Computed values

Within PBEsol, Bi$_2$CrFe (P$\bar{3}$m1) is found to have a magnetization M of 1.14 μB per atom.
Within PBE, zirconium(IV) oxide (Pbcn) is found to have a theoretical minimum direct band gap of 3.710 eV. In experiments on ZrO2 (monoclinic, P21/c), the smallest direct gap is 5.3 eV (electron energy loss spectroscopy).
Within PBEsol, In3Al3N5P (P3m1) (+0.75% biaxial strain in the (0001) plane) is found to have an energy relative to the unstrained structure of 1.179 meV per atom and a mean in-plane stress σ$_∥$ (positive = tensile) of 1.860 GPa.
LiH (Fm-3m) (-1% biaxial strain in the (001) plane) was studied in AM05, where its volume equals 8.0 Å³/atom. Experimentally, unstrained LiH (Fm-3m) has a volume of 8.16 Å³/atom (diffraction).